DFT results

With HSE06, we obtain for tetragonal CuPdPtHf (space group I$\bar{4}$m2) (+2.4% biaxial (001) strain at constant perpendicular cell length) (remark: without LO-TO splitting) a maximum zone-center phonon frequency (no LO-TO splitting) of 160 cm-1.
With r2SCAN, we obtain for trigonal Ga$_{3}$AgLa$_{2}$ (space group P3m1) (1.5 GPa) (remark: without LO-TO splitting) a maximum zone-center phonon frequency (no LO-TO splitting) of 190 cm-1.
Calculations on tetragonal MgCaBa (space group P4/nmm) with PET-OMAD-S (machine-learned potential) (remark: without LO-TO splitting) yield a maximum zone-center phonon frequency (no LO-TO splitting) of 184 cm-1.
With r2SCAN, we obtain for tetragonal potassium azide (space group I4/mcm) (remark: without LO-TO splitting) a maximum zone-center phonon frequency (no LO-TO splitting) of 2108 cm-1. In experiments on it, the highest zone-centre phonon is 2002 cm⁻¹ (infrared).
With PBEsol, we obtain for cubic Sr$_{3}$GeO$_{5}$ (space group P$\bar{4}$3m) (5 GPa) (remark: without LO-TO splitting) a maximum zone-center phonon frequency (no LO-TO splitting) of 766 cm-1.
With r2SCAN, we obtain for BiCuHfS4 (space group Imma) (remark: without LO-TO splitting) a maximum zone-center phonon frequency (no LO-TO splitting) of 342 cm-1.
With PET-OMat-S (machine-learned potential), we obtain for LaAg4Zn2 (space group I4/mmm) (remark: without LO-TO splitting) a maximum zone-center phonon frequency (no LO-TO splitting) of 174 cm-1.
Calculations on Sc2YAl2N5 (space group R3m) (+3% biaxial strain in the (0001) plane) with HSE06 (remark: without LO-TO splitting) yield a maximum zone-center phonon frequency (no LO-TO splitting) of 697 cm-1.